Task: estimate the r²SCAN result for a (001)-oriented surface of Ca2N3V [C2/c] (5.7-Å-thick slab).
Answer: IP 4.38 eV

Task: estimate the PBEsol result for a (11-20)-oriented surface of ordered Cd0.6Zn0.4S0.6Se0.4 [R3m] (6.1-Å-thick slab).
Answer: IP 5.80 eV

Q: What does PBE+D3(BJ) give for a 2D sheet of GaSb3Se4Te2 (remark: doubtful)?
A: The IP is 5.08 eV.

Q: What does rev-vdW-DF2 give for the (11-20) surface of GaAl2SbAs2 [P3m1] (6.3 Å film)?
A: The IP is 5.24 eV.

Task: estimate the HSE06@PBE result for a 2D sheet of CdCl2 [P-4m2] (2L).
Answer: IP 8.87 eV

Q: What does PBE give for a (001)-oriented surface of CsI3 [Pnma] (5.0-Å-thick slab)?
A: The IP is 6.03 eV.

Task: estimate the HSE06@PBE result for a (001)-oriented surface of α-cristobalite O2Si [P41212] (10.6-Å-thick slab).
Answer: IP 9.48 eV
As measured, O2Si (amorphous) has an ionisation energy of 9.4 eV.

Q: What does HSE06 give for a (110)-oriented surface of zinc-blende TeZn (8.7-Å-thick slab)?
A: The IP is 5.76 eV.
In experiments on it, the ionisation energy is 5.75 eV ((110) face).

Q: What does revPBE+D3(BJ) give for the (11-20) surface of InAlP2 [R3m] (9.9 Å film)?
A: The IP is 5.33 eV.

Task: estimate the LDA result for a 2D sheet of BiSbTe3 [P2/m] (1-layer).
Answer: IP 5.33 eV

Task: estimate the HSE06@PBE result for a (010)-oriented surface of ordered Al0.5Ga0.5P0.5As0.5 [Pmc21] (13.6-Å-thick slab).
Answer: IP 5.55 eV

Q: What does PBE0@PBE give for a (100)-cut slab of BCsNa2O3 (~9 Å thick)?
A: The IP is 5.74 eV.

Task: estimate the PBE result for a (11-20)-oriented surface of GaInNSb [P3m1] (7.7-Å-thick slab).
Answer: IP 4.40 eV

Q: What does PBEsol give for a (100)-cut slab of NaSbZn (~9 Å thick)?
A: The IP is 3.54 eV.

Q: What does PBEsol give for a (100)-oriented surface of ordered PbS0.5Se0.5 [P4/nmm] (4.3-Å-thick slab)?
A: The IP is 4.84 eV.

Task: estimate the HSE06@PBE result for the (010) surface of monoclinic HfO2 [P21/c] (7.7 Å film).
Answer: IP 4.91 eV

Task: estimate the LDA result for a sheet of 3R-MoS2 [R3m] (1 layer).
Answer: IP 6.04 eV
In the lab, MoS2 (2H monolayer, P63/mmc) shows an ionisation energy of 6.02 eV (monolayer, UPS).

Q: What does PBE give for a (100)-oriented surface of ordered PbS0.4Se0.6 [I4/mmm] (8.5-Å-thick slab)?
A: The IP is 4.52 eV.

Q: What does r2SCAN+rVV10 give for a sheet of ZrSnSSe3 [Cm] (1 layer)?
A: The IP is 6.32 eV.

Q: What does PBEsol give for Hf substituting for Zr (next to 4 S and 4 Se) in a sheet of ZrSeS2 (1 in 8) (remark: doubtful)?
A: The IP is 5.54 eV.

Q: What does MS2 give for a 2D sheet of As?
A: The IP is 4.65 eV.

Q: What does HSE06@PBE give for a (11-20)-oriented surface of ordered LiTa0.5Nb0.5O3 [R-3] (7.8-Å-thick slab)?
A: The IP is 8.11 eV.

Task: estimate the PBE0@PBE result for a (11-20)-oriented surface of ordered Cd0.5Zn0.5S0.5Se0.5 [P3m1] (8.2-Å-thick slab).
Answer: IP 7.07 eV

Task: estimate the HSE06@PBE result for a 2D sheet of GeSb2Te4 (remark: doubtful).
Answer: IP 4.68 eV